When matlockite-type calcium hydride chloride is calculated with HSE06's gap, shifted by Allen-Heine-Cardona theory (PBEsol) and a learned potential's expansion (of a structure that only it relaxed), the calculated Eg(300 K) is 4.23 eV.
As measured, Li3VO4 (Pmn21) has an optical gap of 3.87 eV (single crystal, UV-visible transmission edge). We ran HSE06's gap, shifted by Allen-Heine-Cardona theory (PBEsol) and a learned potential's expansion (of a structure that only it relaxed) on Li3VO4 (lithium orthovanadate) [Pmn2_1] and found that its calculated Eg(300 K) is 4.61 eV.
We ran HSE06's gap, shifted by Allen-Heine-Cardona theory (PBEsol) and a learned potential's expansion (of a structure that only it relaxed) on ordered Cd0.5Zn0.5S [P-4m2] and found that its calculated Eg(300 K) is 2.38 eV.